Computed values

HSE06 gives O-site Br (next to 2 Al and 1 V) in orthorhombic AlVO4 [Pnc2] (1 in 16) a theoretical widest DOS gap near the Fermi level E_F of 2.342 eV, a theoretical electronic gap between occupied and empty levels of 2.342 eV and a M_tot per cell of 1 μB.
r²SCAN predicts that neutral interstitial Te in monoclinic Sc2Te3 [C2/m] (30-atom cell) has a maximum host-atom displacement of 1.409 Å.
HSE06 gives L10 NiPt a density of electronic states g(E) within roughly 0.4 eV on either side of the Fermi level of 0.344 states/eV per atom, a spin polarisation near the Fermi level of -36.73 % and a max. atomic spin moment m_s of 1.261 μB. As measured, Ni0.5Pt0.5 (alloy, Fm-3m) has an ordered moment of 0.28 μB (for Ni, magnetic diffuse neutron scattering).
r2SCAN+D3(BJ) gives rhombohedral MgI2 [R-3m] a m_e* of 0.59 m0.
PBEsol+SOC predicts that TbRu4P12 [Im-3] has a density of electronic states g(E) within roughly 0.4 eV on either side of the Fermi level of 0.454 states/eV per atom, a max. atomic spin moment m_s of 5.596 μB and a max. abs. orbital moment on a single atom of 1.722 μB.
r2SCAN+rVV10 gives the tetragonal Ta5Fe(110) surface [P4/mmm] (9.0 Å film) a work function φ of 4.8 eV.
SevenNet-0 (machine-learned potential) predicts that a neutral Au vacancy in SrAuZn2Sn [I4mm] (25-atom cell, from the pure elements) has a formation enthalpy of 0.8 eV.
r2SCAN+rVV10 predicts that Bi substituting for S (next to 2 Mo and 1 Nb) in NbMo3S3Se5 [Cm] (1 in 6) (remark: doubtful: it includes the strain energy of another functional's geometry) has a ΔE_sub of 2.4 eV.
HSE06 gives SrCaIrPtSn4 [Amm2] a cell volume per atom of 23 A^3/atom.
CAM-B3LYP gives a neutral In-on-Al antisite (site 2 of 2) in InAl3Sb4 [I-42m] (32-atom cell) a theoretical widest DOS gap near the Fermi level E_F of 3.859 eV and a theoretical electronic gap between occupied and empty levels of 3.859 eV.
PET-OMAD-S (machine-learned potential) gives orthorhombic Zr3CAs [Cmcm] a Voigt–Reuss–Hill shear modulus of 87.16 GPa, a Young's modulus E in the Hill approximation of 217.2 GPa, a Hill-averaged Poisson ratio of 0.246, a polycrystalline longitudinal sound velocity of 6.026 km s⁻¹, a polycrystalline shear wave velocity of 3.497 km s⁻¹ and a Θ_D (elastic) of 451.1 K.
r²SCAN gives the (110) surface of SrSbS2I [P21/m] (12.6 Å film) (remark: doubtful: the cells may differ in a second way, such as a distortion that only some of them made, so their differences needn't come from the stated change) a theoretical direct band gap of 2.348 eV.
r2SCAN-L predicts that hexagonal Hf3Pd3Zn2 [P63/mcm] (remark: doubtful: the average over energy may be far from the value at the Fermi level itself, and can even change the other way) has a density of electronic states g(E) within roughly 0.4 eV on either side of the Fermi level of 0.629 states/eV per atom.
r²SCAN predicts that Pt8ZrSn7 [C2/m] (close pair) has a minimum Zr–Zr separation of 3.687 Å.
r²SCAN predicts that tetragonal Er2RuAu3Sn2 [P-4m2] has a theoretical electronic band gap of 0.0 eV.
WC gives monoclinic ordered Hf0.5Zr0.5SeH2 [Pm] an enthalpy of mixing ΔH_mix from the R3m end members HfSeH2 and ZrSeH2 of -0.383 meV per atom.
PET-OMat-S (machine-learned potential) predicts that La3CoAl3Si2 [P-62m] (remark: without LO-TO splitting) has a highest optical phonon frequency at Γ of 294 cm-1.
HSE06 gives the (11-20) surface of TaWN2 [P3m1] (7.5 Å film) (remark: doubtful: the cells may differ in a second way, such as a distortion that only some of them made, so their differences needn't come from the stated change) a theoretical electronic band gap of 0.2 eV.
HSE06 gives the monoclinic TaV5C4(100) surface [C2/m] (12.3 Å film) a density of electronic states g(E) within roughly 0.2 eV on either side of the Fermi level of 0.483 states/eV per atom.
mBEEF gives the orthorhombic Sr2Ni3(110) surface [Cmce] (4.5 Å film) a density of electronic states g(E) within roughly 0.4 eV on either side of the Fermi level of 1.546 states/eV per atom.
r²SCAN predicts that Sb-site Ge (site 1 of 2) in tetragonal Sr8Sb5Te [I-4] (1 in 10) has a cell length a of 9.983 Å, a c-axis length of 9.981 Å, a mean dopant-site bond length (CN = 8) of 3.459 Å and a change in average atomic volume of -0.574 %.
rVV10 gives a sheet of GeI2 [R-3m] (1 layer) an ionization potential of 6.1 eV.
LDA gives Te-site Sn in 2H-WTe2 (1 in 16) (remark: doubtful: it includes the strain energy of another functional's geometry) a ΔE_sub of 2.1 eV.
WC gives a neutral Cu vacancy in CuTiZrS4 [Imma] (28-atom cell, from the pure elements) (remark: doubtful: it includes the strain energy of another functional's geometry) a formation enthalpy of 0.1 eV.